Simulation summary

When C4H12I6O4Ta2 (space group P-1, #2) is calculated with r2SCAN+D3(BJ), the formation energy is -0.75 eV per atom.
As measured, unstrained InS (Pnnm) has a volume of 23.29 Å³/atom (diffraction). When InS (space group Pnnm, #58) (+0.5% strain applied along the [001] axis) is calculated with DFT-PBEsol (remark: doubtful: it relaxed to a cell whose proportions differ from the given one's by over 8%), the cell volume per atom is 22.9 Å³/atom.
Measurements on ZnS (cubic, F-43m) find a band gap of 3.67 eV (298 K). When 10H-ZnS (space group P63mc) is calculated with DFT-r2SCAN, the calculated lowest direct band-gap energy E_dir is 2.734 eV.
We ran DFT-r2SCAN on In4AlN3As2 (space group Cm, #8) (-2% strain applied along the [010] axis) and found that its longest center-to-vertex distance in the Al coordination polyhedron is 2.018 Å and its mean ε_trans is 0.719 %.
When Ta2ReS2Se4 (space group P3m1, #156) is calculated with r2SCAN+D3(BJ), the cell volume per atom is 21.4 Å³/atom.
We ran DFT-PBEsol on Ag9Cu (space group C2/m) (+1% uniaxial strain along [001]) and found that its DOS within ~0.2 eV of EF is 0.245 states/eV per atom, its strain energy is 0.399 meV atom⁻¹ and its σ (uniaxial, tension positive) is 0.843 GPa.
As measured, unstrained CuAlSe2 (chalcopyrite, I-42d) has a refractive index of 2.6. We ran DFT-PBEsol on CuAlSe2 (space group Cm, #8) (using the CuAlS2 cell parameters) and found that its R(589 nm) is 29.47 %, its real part of the complex refractive index at 589 nm is 3.306, its Im(ñ) at 589 nm is 0.456, its real part of the complex refractive index at 193 nm is 2.180 and its Im(ñ) at 193 nm is 2.430.
We ran HSE06+BSE on Y2ZnSnO6 (space group C2/m, #12) and found that its refractive index n at 589 nm with electron-hole interaction is 2.057.